Calculated properties

HISS run on intermetallic Ta3VCo2 in Fmm2, no. 42 finished: calculated band gap = 0.00 eV
r2SCAN meta-GGA run on Sn4PbSiN2 in P2/m finished: bulk modulus = 66 GPa
HSE06 hybrid DFT run on TiFeN in P4/nmm, spins parallel finished: calculated band gap = 0.00 eV
MACE-MPA-0 (machine-learned potential) run on CdScSbS in R3m finished: shear modulus (Hill average) = 7.85 GPa, Young's modulus (Hill average) = 21.83 GPa, elastic constant C11 = 42.70 GPa, elastic constant C12 = 26.51 GPa, elastic constant C13 = 27.79 GPa, elastic constant C33 = 51.76 GPa
GGA-PBEsol run on C3Ge3Si4Sn2 in Pmm2, no. 25, under biaxial strain of +2% in the (010) plane, other dimensions fixed finished: density of states within about 0.4 eV of the Fermi level = 0.067 states/eV per atom, energy relative to the unstrained cell = 9.385 meV/atom, mean in-plane stress, positive in tension = 4.245 GPa
MACE-MPA-0+D3(BJ) (machine-learned potential) run on KSe3 (potassium selenide) in C2, no. 5 finished: volume = 30.1 Å³ per atom
LAK run on AlInBi4Se8 in P2/m finished: calculated band gap = 0.00 eV
GGA-PBEsol run on CdB2O4 in I4/m, -3.6% uniaxial strain along [001], other dimensions held finished: electron effective mass = 0.60 electron masses
r2SCAN meta-GGA run on Hg6S3SeTe2 in Cm, no. 8 (remark: doubtful: it includes the strain energy of another functional's geometry) finished: formation energy = -0.17 eV per atom
GW (G₀W₀@LDA) run on AlAsInP in Pmm2, no. 25, under uniaxial strain of -1.5% in the [001] direction finished: calculated smallest direct gap = 1.562 eV
DFT-LDA run on intermetallic NiCu2 in P-3m1, no. 164 finished: density of states within about 0.2 eV of the Fermi level = 0.603 states/eV per atom, mean Fermi velocity = 4.735 10⁵ m/s
PET-OMat-S+D3(BJ) (machine-learned potential) run on WMo2S2Se2Te2 in P3m1, -2% biaxial strain in the (0001) plane finished: volume = 20.2 Å³ per atom
DD-RSH-CAM run on AsInS3Se in P1, no. 1 finished: calculated smallest direct gap = 3.563 eV
DFT-LDA run on intermetallic Sc2CoIn in P4/mmm, no. 123 (remark: doubtful) finished: lowest optical phonon at the zone centre (negative if imaginary) = 98.00 cm⁻¹
mBEEF run on β-BeO, under biaxial strain of +3% in the (100) plane, other dimensions fixed finished: electron effective mass = 0.56 electron masses
HSE06+D3 run on AuCN in R3m, no. 160 finished: volume = 20.7 Å³ per atom
MACE-MPA-0 (machine-learned potential) run on DyCsSe2 (dysprosium cesium selenide) in R-3m, no. 166 finished: lowest optical phonon at the zone centre (negative if imaginary) = 50.55 cm⁻¹
DFT-LDA run on BaBiCuS2Se in Cmcm, no. 63 (remark: doubtful: it includes the strain energy of another functional's geometry) finished: formation energy = -0.96 eV per atom
PET-OMAD-S (machine-learned potential) run on ordered Ga0.2Al0.8As in I-4m2, no. 119, under uniaxial strain of -1% in the [110] direction finished: volume = 22.8 Å³ per atom
BEEF-vdW run on Ta2Se (tantalum selenide) in P4/nmm, no. 129, biaxially strained by -3% in the (001) plane finished: calculated band gap = 0.00 eV; vs measured: unstrained Ta2Se (P4/nmm): band gap = 0 eV (a metal, no gap)
PET-OMat-S (machine-learned potential) run on ZrMoSi (zirconium molybdenum silicide) in Pnma, no. 62, biaxially strained by -2% in the (100) plane finished: energy relative to the unstrained cell = 14.01 meV/atom, mean in-plane stress, positive in tension = -6.530 GPa
HSE06 hybrid DFT run on UGe2 (uranium germanide) in Cmmm, no. 65, biaxially strained by +1.5% in the (100) plane finished: magnetic moment = 0.63 μB per atom; vs measured: unstrained UGe2 (orthorhombic, Cmmm): saturation moment per atom = 0.493 μB (ordered moment)
WC run on PtBiS (platinum bismuth sulfide) in P2_13, no. 198 finished: formation energy = -0.36 eV per atom
r2SCAN+D3(BJ) run on C3H6N8O in P2_1/c, no. 14, under 4 GPa finished: lowest optical phonon at the zone centre (negative if imaginary) = 70.83 cm⁻¹
BEEF-vdW run on NaAuSe (sodium gold selenide) in Cmcm, no. 63 finished: hole mass (harmonic mean over directions) = 0.797 m_e, shear modulus (Hill average) = 7.16 GPa, Young's modulus (Hill average) = 19.04 GPa, Poisson's ratio (Hill average) = 0.330, longitudinal speed of sound in a polycrystal = 2.134 km/s
DFT-LDA run on Cs2Sb2TeSe3 in P1 finished: electron effective mass = 0.61 electron masses
r2SCAN meta-GGA run on CSi in Pnnm, no. 58 finished: volume = 10.8 Å³ per atom; vs measured: CSi (R3m): volume = 10.36 Å³/atom (diffraction)
vdW-DF2 run on intermetallic Hf2V3Mo2 in R-3m, no. 166 finished: calculated band gap = 0.00 eV
MACE-MPA-0 (machine-learned potential) run on intermetallic Pt3FePdNi3 in P4mm, no. 99 finished: volume = 13.6 Å³ per atom
HSE06 hybrid DFT run on intermetallic Au8Ag3 in C2/m, no. 12 (remark: doubtful: it includes the strain energy of another functional's geometry) finished: formation energy = -0.05 eV per atom
r2SCAN meta-GGA run on intermetallic La2FeIr4Sn3 in P-4m2, no. 115 finished: density of states within about 0.2 eV of the Fermi level = 0.727 states/eV per atom, spin polarisation near the Fermi level = -34.04 %, shear modulus (Hill average) = 35.33 GPa, Young's modulus (Hill average) = 97.67 GPa, elastic constant C11 = 172.3 GPa, elastic constant C12 = 115.8 GPa
DFT-LDA run on LaY2RhPd2Sn3 in Amm2 finished: density of states within about 0.2 eV of the Fermi level = 0.493 states/eV per atom